We ran r²SCAN+rVV10 on IrSeF [P3m1] and found that its computed smallest direct gap is 2.064 eV.
We ran HSE12s on W2MoS4Te2 [Cm] and found that its computed smallest direct gap is 1.751 eV.
When SiC [P3̄m1] is calculated with GW (G0W0 from r²SCAN) (remark: doubtful), the computed smallest direct gap is 3.846 eV. In the lab, SiC (cubic, F-43m) shows a smallest direct gap of 6.0 eV (300 K).
We ran vdW-DF-cx on SnS2 [R-3m] (on the lattice of SnSe2) and found that its computed smallest direct gap is 0.896 eV. Experiment gives unstrained SnS2 (CdI2 type, P-3m1) a smallest direct gap of 2.88 eV (single crystal, forbidden direct transitions, optical absorption).
We ran DFT-LDA on PNO2F6 [C2/m] (at 2 GPa) and found that its computed smallest direct gap is 3.506 eV.
When fergusonite YNbO₄ [C2/c] is calculated with HSE06 hybrid DFT, the computed smallest direct gap is 5.443 eV and the hole mass (harmonic mean over directions) is 1.676 m_e. Experimentally, it has a band gap of 4.1 eV (powder, absorption edge and luminescence excitation).
When Bi₂Si₃O₉ [P6₃/m] (pressurized to 8 GPa) is calculated with TPSS, the computed smallest direct gap is 3.717 eV.
We ran HSE06 hybrid DFT on Bi₃NbO₇ [C222₁] ((010) biaxial strain, ε = +2.4%) and found that its computed smallest direct gap is 3.194 eV.